First-principles data

compound  symmetry  case  method  remark  result  experiment
NbMoCo3Al3  Pmm2  -  LDA  -  average DOS within approximately ±0.2 eV of the Fermi level 1.054 states/eV per atom; spin polarisation near the Fermi level -25.37 %; largest single-site spin moment (m_max) 1.100 Bohr magnetons  -
Mo3Ir2Ni  P-6m2, hexagonal  -  HSE06  doubtful: the reference from which the result counts may be unsound  formation energy 0.00 eV per atom  -
MgGeO3  Pnma, orthorhombic  at the lattice parameters of MgSiO3  PBEsol  -  bulk modulus B_0 329 GPa  unstrained MgGeO3 (perovskite, Pnma): bulk modulus = 229 GPa
Mo4GaTe4Se4  F-43m, cubic  -  SevenNet-0 (machine-learned potential)  -  cell volume per atom 24.1 Å³/atom  volume = 23.03 Å³/atom (diffraction)